Calculated properties

Task: estimate the PBEsol result for Cr3Ge [Cmmm, No. 65].
Answer: density of states within about 0.2 eV of the Fermi level 0.882 states/eV per atom, mean Fermi velocity 3.136 10⁵ m/s and energy relative to the Pm-3m structure 52.87 meV/atom

Q: What does PBEsol give for PbSiGe2 [P3m1, No. 156] (-2.25% uniaxial strain along [11-20], other dimensions held)?
A: The mean distance to the nearest neighbour is 2.473 Å, the shortest distance from Ge to its first shell of neighbours is 2.402 Å and the longest distance from Ge to its first shell of neighbours is 2.708 Å.

Q: What does MACE-MPA-0 (machine-learned potential) give for Mg2Ca2Li2O5 [P-3m1, No. 164]?
A: The elastic constant C44 is 86.00 GPa.

Task: estimate the AM05 result for SnGeSi6 [R3m, No. 160] (+3.6% biaxial strain in the (0001) plane).
Answer: lowest optical phonon at the zone centre (negative if imaginary) 92.19 cm⁻¹

Q: What does PBEsol give for a 2D sheet of SnBrI (on the lattice of PbBrI) (remark: doubtful)?
A: The electron affinity is 4.28 eV.

Experiment gives CdFe2O4 (alloy, Fd-3m) a smallest direct gap of 2.1 eV (film, 130 nm, optical absorption).
Task: estimate the PBE result for CdFe2O4 [I41/amd] (+2% biaxial strain in the (001) plane) (remark: doubtful: the gap is so narrow that the bands may be crossed or inverted).
Answer: calculated smallest direct gap 0.119 eV

Q: What does PBE give for TiNiCoAl [P4mm]?
A: The density of states within about 0.2 eV of the Fermi level is 0.800 states/eV per atom, the mean Fermi velocity is 2.666 10⁵ m/s, the spin polarisation near the Fermi level is 8.28 %, the largest spin moment on one atom is 0.714 μB, the Drude plasma energy (mean over directions) is 3.862 eV and the Drude plasma energy (in the basal plane) is 3.954 eV.

When unstrained BeO (P63mc) is measured, the band gap is 10.6 eV.
Task: estimate the TPSS result for wurtzite beryllium monoxide (+3% uniaxial strain along [0001]).
Answer: calculated band gap 7.44 eV